{"compound": "Sn3GeSi2N8", "space_group": "Pm, no. 6", "system": "+0.5% biaxial strain in the (100) plane", "method": "revPBE+D3(BJ)", "electron effective mass [electron masses]": 0.24}
{"compound": "ScInN2", "space_group": "R-3m, no. 166", "system": "+0.8% biaxial strain in the (0001) plane", "method": "GGA-PBEsol", "strain normal to the (0001) plane [%]": -0.451}
{"compound": "Mg2HgZnO4", "space_group": "P4mm", "method": "r²SCAN", "volume [Å³ per atom]": 11}
{"compound": "NbSeF2", "space_group": "P4/mmm, no. 123", "method": "SevenNet-l3i5 (machine-learned potential)", "lowest optical phonon at the zone centre (negative if imaginary) [cm⁻¹]": 70.79}
{"compound": "Pb3HfZrRuO9", "space_group": "P3m1", "method": "MACE-MPA-0 (machine-learned potential)", "volume [Å³ per atom]": 14}
{"compound": "Li2N3", "space_group": "C2/m, no. 12", "method": "PBE+D3(BJ)", "density of states within about 0.2 eV of the Fermi level [states/eV per atom]": 0.092}
{"compound": "cesium peroxide", "space_group": "Immm, no. 71", "system": "on the lattice of RbO", "method": "HSE06@PBE", "calculated smallest direct gap [eV]": 3.636}
{"compound": "NaLiMg2Pd2H6", "space_group": "P-3m1", "method": "revPBE", "volume [Å³ per atom]": 12}
{"compound": "MoZr5N6", "space_group": "P-6m2, no. 187", "method": "PET-OMAD-S (machine-learned potential)", "remark": "without LO-TO splitting", "highest zone-center phonon [cm⁻¹]": 624}
{"compound": "Ba2TaSnO6", "space_group": "P4/mmm, no. 123", "system": "+4.5% biaxial strain in the (001) plane", "method": "SevenNet-0 (machine-learned potential)", "volume [Å³ per atom]": 16}
{"compound": "WMoO6", "space_group": "P4mm, no. 99", "method": "GGA-PBE", "lattice constant a [Å]": 5.331, "density [g/cm³]": 5.401, "mean distance to the nearest neighbour [Å]": 1.821}
{"compound": "MgCd2Zn2S5", "space_group": "R3m", "system": "at 2 GPa", "method": "HSE06+D3(BJ)-ATM", "calculated band gap [eV]": 2.7}
{"compound": "Pb4S3Se", "space_group": "Pmmm, no. 47", "method": "optB86b-vdW", "remark": "doubtful: it includes the strain energy of another functional's geometry", "energy relative to the I4/mmm order [meV/atom]": -1.354}
{"compound": "PtPd5Si3", "space_group": "Amm2", "system": "+2.25% uniaxial strain along [001]", "method": "GGA-PBE", "volume [Å³ per atom]": 15}
{"compound": "antifluorite dicalcium germanide", "system": "+4.5% biaxial strain in the (001) plane, other dimensions held", "method": "GGA-PBE", "calculated smallest direct gap [eV]": 0.559}
{"compound": "CoCu5Sn6", "space_group": "R-3, no. 148", "system": "+3% biaxial strain in the (0001) plane, other dimensions held", "method": "GGA-PBE", "mean distance to the nearest neighbour [Å]": 2.600, "shortest distance from Cu to its first shell of neighbours [Å]": 2.532, "longest distance from Cu to its first shell of neighbours [Å]": 2.835}
{"compound": "V3Se4S2", "system": "ultrathin sheet, on the lattice of Sn3Se4S2", "method": "GGA-PBEsol", "magnetic moment [μB per atom]": 0.3}
{"compound": "Mg2SSe", "space_group": "P3m1, no. 156", "system": "at 4 GPa", "method": "GGA-PBE", "change in volume [%]": -6.727}
{"compound": "potassium tungstate", "space_group": "C2/m, no. 12", "system": "at 6 GPa", "method": "GGA-PBEsol", "remark": "doubtful", "hole mass (harmonic mean over directions) [m_e]": 3.873}
{"compound": "AgHgH3", "space_group": "Pm-3m, no. 221", "system": "on the lattice of NaHgH3", "method": "GGA-PBEsol", "density of states within about 0.2 eV of the Fermi level [states/eV per atom]": 0.207}
{"compound": "δ-molybdenum mononitride", "space_group": "P63mc, no. 186", "system": "-3% uniaxial strain along [0001]", "method": "GGA-PBEsol", "remark": "doubtful: the average over energy may be far from the value at the Fermi level itself, and can even change the other way", "density of states within about 0.4 eV of the Fermi level [states/eV per atom]": 0.377}
{"compound": "sodium lanthanum titanate", "space_group": "Amm2, no. 38", "method": "r²SCAN", "remark": "doubtful", "hole mass (harmonic mean over directions) [m_e]": 1.291}
{"compound": "indium monosulfide", "space_group": "P-6m2, no. 187", "method": "PET-MAD-S 1.6+D3(BJ) (machine-learned potential)", "volume [Å³ per atom]": 26, "measured": "InS (Pnnm): volume 23.29 Å³/atom (diffraction)"}
{"compound": "CoF2", "space_group": "P42/mnm", "method": "MACE-MPA-0 (machine-learned potential)", "remark": "without LO-TO splitting", "highest zone-center phonon [cm⁻¹]": 409}